First-principles data

[HSE06 hybrid DFT] ReO3-type WO₃, shear strain of +6.75% between the [001] and [110] directions: mean NN distance = 1.892 angstrom, shortest O nearest-neighbour distance = 1.892 angstrom, maximum first-shell O–neighbour separation r_max = 1.892 angstrom
[HSE06 hybrid DFT] Mg₇Se₃Te₄ in R3m, no. 160: calculated energy gap = 2.60 eV
[SevenNet-0 (machine-learned potential)] RuIrCuAl₃ in P2/m, no. 10: wavenumber of the lowest-lying optical phonon at the Brillouin zone centre (negative if imaginary) = 69.17 1/cm
[DFT (PBEsol)] Al2AsSb in P3m1 (remark: doubtful: the gap is so narrow that the bands may be inverted): electron effective mass = 0.10 mₑ
[r2SCAN meta-GGA] luzonite Cu₃AsS₄: wavenumber of the lowest-lying optical phonon at the Brillouin zone centre (negative if imaginary) = 75.05 1/cm, isotropic average of the lattice thermal conductivity tensor at room temperature = 5.038 W/m-K, basal-plane (⊥ c) lattice thermal conductivity at room temperature = 5.173 W/m-K, c-axis component of the lattice thermal conductivity tensor at room temperature = 4.767 W/m-K, average lattice thermal conductivity of the isotopically pure crystal at room temperature = 5.067 W/m-K; vs experimental value: Cu3AsS4 (Pmn21): thermal conductivity = 3.02 W/(m K) (300 K); Cu3AsS4 (enargite, Pmn21): thermal conductivity = 3.02 W/(m K)
[HSE06 hybrid DFT] ZnIn2SnP4 in I-42m: formation energy per atom = -0.29 eV/atom
[DFT (PBEsol)] Ga₂SiSe in I4̄2d, no. 122: V/N = 23.3 A^3/atom
[HSE06 hybrid DFT] CuPbBi in F4̄3m, no. 216: V/N = 25.9 A^3/atom
[r2SCAN meta-GGA] ScB3N4 in P-43m: V/N = 7.8 A^3/atom
[DFT (PBEsol)] BaB₂SiO₆ in R3̄, no. 148: long-wavelength index of refraction (isotropic average) = 1.791, birefringence n_∥ − n_⊥ relative to the optic axis = -0.075
[DFT (PBEsol)] PdNiSi₂ in Pmm2, no. 25: bulk modulus K = 179 GPa
[DFT (PBEsol)] Ni2GaZn in P63/mmc: formation energy per atom = -0.26 eV/atom
[HSE06 hybrid DFT] NaSr₂LaTe₄ in P2/m, no. 10 (remark: without LO-TO splitting): highest phonon wavenumber at q = 0 (without LO–TO splitting) = 157 1/cm
[rigid-ion Morse (force field)] Sr₂CaO₃ in P3̄m1, no. 164: V/N = 15.8 A^3/atom
[r2SCAN-L] LaRuNiP₂ in I4̄m2, no. 119: near-Fermi-level density of states (DOS, window half-width ≈ 0.2 eV) = 0.842 states/eV per atom
[MS-B86bl] IrPtSn₄ in P4/mmm, no. 123: V/N = 21.8 A^3/atom